Crystal  Symmetry  System  Theory  Result  measured
SnPbGe$_2$Te$_6$  P312  +1% (0001) biaxial strain, out-of-plane dimension fixed  LDA  lowest zone-center optical phonon frequency (negative if imaginary) 13.16 1/cm  -
Cs$_3$FCl$_2$  P-3m1  -  PBEsol  stiffness matrix element C33 25.90 GPa; stiffness matrix element C44 12.34 GPa; Poisson's ratio from the Hill-averaged bulk and shear moduli 0.317; polycrystalline longitudinal sound velocity 2.655 km s⁻¹; transverse sound velocity v$_t$ of the polycrystalline aggregate 1.375 km s⁻¹; Debye temperature derived from elastic moduli 139.6 K  -
Cd3S2Se  Immm  at 0.5 GPa  LDA  electronic density of states near the Fermi level (within about 0.2 eV) 0.200 states/eV per atom  -
FeGeN$_2$  P6$_3$/mmc  -  PBEsol+DMFT  largest persistent d-electron local moment in the paramagnet 1.711 Bohr magnetons; largest instantaneous d-shell magnetic moment 2.289 Bohr magnetons  -
SnGe$_2$N$_4$  Imma  -  HSE06  calculated min. direct gap 2.030 eV  -
Y$_2$S$_2$Te  P-3m1  -  r2SCAN  calculated min. direct gap 2.402 eV  -
K$_3$Na$_3$Sb$_2$AsH$_3$  R3  -  PET-OMAD-S (machine-learned potential)  transverse sound velocity v$_t$ of the polycrystalline aggregate 1.662 km s⁻¹; Debye temperature derived from elastic moduli 185.0 K  -
SeO$_2$  Pmc2$_1$  -  PBEsol+D3  volume 13.7 Å³/atom  SeO2 (P42/mbc): volume = 14.58 Å³/atom (139 K, diffraction)